Computed values

We ran hybrid DFT (HSE06) on B2 RuAl (space group Pm-3m) ((110) in-plane biaxial strain of +0.8%) and found that its computed band gap Eg is 0.00 eV. In experiments on unstrained RuAl (Pm-3m), the band gap is 0 eV (metallic, no gap).

We ran DFT-PBEsol on monoclinic CsAlSe2 (cesium aluminum selenide) (space group C2/c) (same cell size and shape as CsGaSe2) (remark: doubtful: two programs disagree under PBEsol) and found that its conduction-band effective mass is 0.26 m0.

When B19 VPt (uniaxially strained by +2.4% along [100]) is calculated with DFT (LDA), the mean atomic volume is 13.7 Å^3/atom. When unstrained VPt (P4/mmm) is measured, the volume is 14.08 Å³/atom (diffraction).

We ran hybrid DFT (HSE06) on rhombohedral Hf2Zr2C3O (space group R-3m) (P = 15 GPa) and found that its bulk modulus is 292 GPa.

When tetragonal PuPd2Si2 (plutonium palladium silicide) (space group I4/mmm) is calculated with DFT (r2SCAN), the mean atomic volume is 17.3 Å^3/atom.

We ran mBJ on orthorhombic MgIn2O4 (magnesium indium oxide) (space group Cmce) and found that its mh* (harmonic average over directions) is 1.210 m0.

When Ni3Au4 (space group I4/mmm) (no spin) is calculated with DFT-PBEsol, the near-Fermi-level density of states (DOS, window half-width ≈ 0.4 eV) is 1.318 states/eV per atom and the energy with respect to the ferromagnetically initialized state is 10.89 meV per Ni atom.

We ran PET-OMat-S (machine-learned potential) on Mn4Co2SiGe (space group P-4m2) and found that its mean atomic volume is 11.5 Å^3/atom.

We ran GLLB-SC on a sheet of NbSe2Cl2 (-2% uniaxial strain in its plane, at right angles to a shortest lattice vector) and found that its conduction-band effective mass is 1.19 m0.

We ran hybrid DFT (HSE06) on TaZnAl2 (space group I4/mmm) and found that its formation energy from the elements is -0.23 eV atom⁻¹.

We ran PET-OMat-S (machine-learned potential) on UCo4Sn (space group F-43m) and found that its formation energy from the elements is -0.13 eV atom⁻¹.

We ran hybrid DFT (HSE06) on AgBC4N4 (space group P-43m) (-1.6% uniaxial strain along [001]) and found that its computed smallest valence-to-conduction band gap at the same k-point is 6.131 eV, its strain energy is 0.119 meV/atom and its applied uniaxial stress (σ > 0 for tension) is -0.099 GPa.

We ran r²SCAN+rVV10 on monoclinic SnGeSTe (space group Pm) and found that its formation energy from the elements is -0.25 eV atom⁻¹.

When CoNi3Se4 (space group P-43m) is calculated with DFT (LDA), the longitudinal sound velocity vl (polycrystalline) is 3.487 km/s, the isotropic aggregate VS is 1.822 km/s and the ΘD (elastic) is 236.4 K.

When trigonal TiRuBr6 (titanium ruthenium bromide) (space group P-31m) ((0001) in-plane biaxial strain of +0.5%) is calculated with hybrid DFT (HSE06), the computed smallest valence-to-conduction band gap at the same k-point is 1.581 eV.

We ran DFT (r2SCAN) on tetragonal Sc2IrCo intermetallic (space group P4/mmm) (ordered P4/mmm structure with 33% unlike-atom pairs) and found that its magnetic moment per atom is 0.07 Bohr magnetons per atom.